Computed values

| crystal | space group | case | method | remark | result | experimental value |
|---|---|---|---|---|---|---|
| HfGeW2O10 | #25 | - | r²SCAN | - | theoretical band gap 0.41 eV | - |
| LiScCoH5 | #129 | biaxially strained by -3% in the (001) plane | GGA-PBE | - | theoretical smallest direct gap 0.309 eV | - |
| W2MoGeSi5 | #42 | biaxially strained by +1.6% in the (001) plane | LDA | - | energy relative to the unstrained cell 10.52 meV/atom; mean in-plane stress, positive in tension 7.776 GPa | - |
| Pt3Ni5Ge3Si5 | Pm | +1% biaxial strain in the (001) plane | BLYP | - | density of states within about 0.4 eV of the Fermi level 0.294 states/eV per atom | - |
| Cs2RbBr3 | #139 | lattice fixed to that of Cs2RbCl3 | GGA-PBE | - | lowest optical phonon at the zone centre (negative if imaginary) 16.02 cm⁻¹; mean electronic relative permittivity 2.683 | - |
| Sc3AlN4 | Pm | - | GGA-PBE | - | electron effective mass 0.60 electron masses | - |
| Al2InGaS6 | #146 | - | LDA | - | density 3.967 g/cm³; mean distance to the nearest neighbour 2.384 Å; lattice constant a 6.145 Å; lattice constant c 16.55 Å; mean distance from the S site to its first shell of neighbours 2.430 Å | - |
| Ga3P2N | Cc | - | GGA-PBEsol | - | volume 16.7 Å³ per atom | - |
| Na6AsPO8 | #195 | at a pressure of 2.5 GPa | HSE06@PBE | - | theoretical smallest direct gap 5.461 eV | - |
| Sc2In | #194 | - | GGA-PBEsol | - | density of states within about 0.2 eV of the Fermi level 1.354 states/eV per atom | - |
| BaPbPI | Pmm2 | - | r²SCAN | - | lattice constant a 4.327 Å; lattice constant b 5.212 Å; lattice constant c 8.503 Å; density 4.351 g/cm³; mean distance to the nearest neighbour 2.978 Å | - |
| MnP-type NiSi | Pnma | +1% biaxial strain in the (001) plane | GGA-PBE | - | volume 12.4 Å³ per atom | unstrained NiSi (Pnma): volume = 12.09 Å³/atom (diffraction) |
| Ag3CuAu2Sn2 | #6 | - | PET-OMat-S (machine-learned potential) | without LO-TO splitting | highest zone-center phonon 149 cm⁻¹ | - |
| InGaAs2 | #115 | lattice fixed to that of InGaP2 | GGA-PBEsol | - | mean distance to the nearest neighbour 2.417 Å; mean distance from the As site to its 4 nearest neighbours 2.452 Å | - |
| TaSbO5 | #65 | - | GGA-PBEsol | - | theoretical band gap 0.41 eV | - |
| γ-Ca2SiO4 | #62 | - | r²SCAN | - | theoretical smallest direct gap 4.881 eV | - |
| defect chalcopyrite CdAl2Te4 | I-4 | -3% biaxial strain in the (001) plane | r2SCAN+rVV10 | - | electron effective mass 0.29 electron masses | - |
| IrCu2 | #139 | - | LAK | - | density of states within about 0.2 eV of the Fermi level 0.813 states/eV per atom; mean Fermi velocity 4.056 10⁵ m/s | - |
| Li2FeO3 | Cmc21 | -1% biaxial strain in the (100) plane | GGA-PBEsol | - | longest distance from Li to its first shell of neighbours 2.000 Å; strain normal to the (100) plane 0.755 % | - |
| TaV6Sn6 | #191 | - | GGA-PBE | - | volume 18.1 Å³ per atom | - |
| CsRbSn2Cl6 | #123 | at a pressure of 2 GPa | GGA-PBEsol | - | volume 31.1 Å³ per atom | - |
| TaTiCo6 | #123 | - | PET-OMat-S (machine-learned potential) | - | lowest optical phonon at the zone centre (negative if imaginary) 138.9 cm⁻¹ | - |
| WHf2SiO8 | #3 | - | CHGNet 0.3.0 (machine-learned potential) | - | lowest optical phonon at the zone centre (negative if imaginary) 78.62 cm⁻¹ | - |
| MgZnSi2O6 | #146 | - | GGA-PBEsol | - | bulk modulus 199 GPa | - |